Calculated properties

## rhombohedral Cr<sub>2</sub>S<sub>3</sub>
GW (G0W0@r²SCAN) results
theoretical direct gap E<sub>g</sub>^dir: 1.71 eV
theoretical E<sub>gap</sub> with SO coupling: 1.43 eV
VBM splitting between the two spin channels: 0.09 eV
magnitude of the conduction-band-edge exchange splitting: 0.42 eV
quasiparticle weight at the valence band maximum: 0.70
quasiparticle weight at the conduction band minimum: 0.68
experiment: band gap 0.98 eV (powder, UV-Vis absorption)

## Cr2O2BrF in Pmm2
HSE06 results
theoretical direct gap E<sub>g</sub>^dir: 3.33 eV

## RbPbSb in P63mc
HSE06 results
theoretical direct gap E<sub>g</sub>^dir: 0.82 eV
theoretical E<sub>gap</sub> with SO coupling: 0.27 eV
theoretical smallest direct gap including spin–orbit coupling (SOC): 0.30 eV

## MgNbF<sub>6</sub> in C2/m
HSE06 results
theoretical direct gap E<sub>g</sub>^dir: 2.37 eV

## ZnGeF<sub>6</sub> in Fm-3m
HSE06 results
theoretical direct gap E<sub>g</sub>^dir: 6.94 eV
theoretical E<sub>gap</sub> with SO coupling: 6.93 eV

## Lu2Ti4O11 in C2/c
HSE06 results
theoretical direct gap E<sub>g</sub>^dir: 4.81 eV
theoretical E<sub>gap</sub> with SO coupling: 4.77 eV

## Rb<sub>3</sub>LiMn<sub>2</sub>Br<sub>8</sub> in P-3m1
HSE06 results
theoretical direct gap E<sub>g</sub>^dir: 4.78 eV

## Cs<sub>5</sub>NbS<sub>4</sub>F<sub>2</sub> in Amm2
HSE06 results
theoretical direct gap E<sub>g</sub>^dir: 3.75 eV
theoretical E<sub>gap</sub> with SO coupling: 3.75 eV

## K<sub>2</sub>CaUS<sub>4</sub> in P2/m
HSE06 results
theoretical direct gap E<sub>g</sub>^dir: 2.55 eV

## Cr<sub>2</sub>TiO<sub>5</sub> in C2/c
HSE06 results
theoretical direct gap E<sub>g</sub>^dir: 3.24 eV

## NpPS4 in I41/acd
HSE06 results
theoretical direct gap E<sub>g</sub>^dir: 2.98 eV

## VO2F in P1
HSE06 results
theoretical direct gap E<sub>g</sub>^dir: 3.03 eV
theoretical E<sub>gap</sub> with SO coupling: 3.01 eV